At the r²SCAN level, NiBe$_{2}$ (I4/mmm) shows a cell volume per atom of 8 Å³/atom.

At the rev-vdW-DF2 level, mercury(II) oxide (Ama2) shows a cell volume per atom of 17 Å³/atom. Experimentally, HgO (Imm2) has a volume of 16.13 Å³/atom (diffraction).

According to r²SCAN, CoPd$_{2}$Te$_{2}$ (R$\bar{3}$m) has a cell volume per atom of 22 Å³/atom.

According to r²SCAN, Cs$_{2}$Li$_{3}$CrTe$_{4}$ (P2$_{1}$/m) has a cell volume per atom of 33 Å³/atom.

According to r²SCAN, K4Cr5O10 (R-3m) has a cell volume per atom of 12 Å³/atom.

At the PBE level, Re$_{2}$TcC (P$\bar{3}$m1) shows a cell volume per atom of 12 Å³/atom.

At the r²SCAN level, Rb$_{6}$K$_{3}$Rh$_{2}$O$_{9}$ (C2/m) shows a cell volume per atom of 20 Å³/atom.

According to r²SCAN+rVV10, LaBiTe$_{3}$ (R$\bar{3}$m) has a cell volume per atom of 37 Å³/atom.

According to r²SCAN, potassium tetrafluoroaluminate (P4/mbm) has a cell volume per atom of 13 Å³/atom. Experimentally, it has a volume of 13.05 Å³/atom (diffraction).

At the r²SCAN level, USiO5 (P4/n) shows a cell volume per atom of 14 Å³/atom.

According to r²SCAN, AgHgAuS$_{2}$ (P2$_{1}$) has a cell volume per atom of 22 Å³/atom.

At the r²SCAN level, Sc$_{2}$O (R$\bar{3}$m) shows a cell volume per atom of 16 Å³/atom.

At the r²SCAN level, Mg2PtSi (P63/mmc) shows a cell volume per atom of 17 Å³/atom. Experiment gives it a volume of 16.73 Å³/atom (diffraction).

According to r²SCAN+rVV10, HgTa$_{2}$S$_{4}$ (R$\bar{3}$m) has a cell volume per atom of 21 Å³/atom.

According to r²SCAN+U+rVV10, vanadium tetrafluoride (Cmme) has a cell volume per atom of 17 Å³/atom. Experiment gives VF4 (P21/c) a volume of 12.83 Å³/atom (diffraction).

At the r²SCAN level, ZrCuGe (Pnma) shows a cell volume per atom of 16 Å³/atom.

At the r²SCANh level, K$_{2}$Na(NO$_{3}$)$_{3}$ (P3$_{1}$) shows a cell volume per atom of 14 Å³/atom.

At the PBE level, Ce$_{2}$Ti$_{2}$Ge$_{2}$N (I4/mmm) shows a cell volume per atom of 19 Å³/atom.

At the r²SCAN+U level, Ni$_{3}$Mn$_{2}$O$_{6}$ (C2) shows a cell volume per atom of 10 Å³/atom.

At the r²SCAN+U level, Fe2VO4 (Cm) shows a cell volume per atom of 11 Å³/atom.

At the HSE06 level, CaMg2P2 (P-3m1) shows a cell volume per atom of 22 Å³/atom.

At the r²SCAN+rVV10 level, CsYbBr$_{3}$ (Pm$\bar{3}$m) shows a cell volume per atom of 36 Å³/atom.

According to r²SCAN+rVV10, LiSiBO$_{4}$ (I$\bar{4}$) has a cell volume per atom of 9 Å³/atom. When it is measured, the volume is 9.29 Å³/atom (diffraction).

According to PBE, Li$_{7}$CuO$_{3}$(O$_{2}$)$_{4}$ (Cm) has a cell volume per atom of 10 Å³/atom.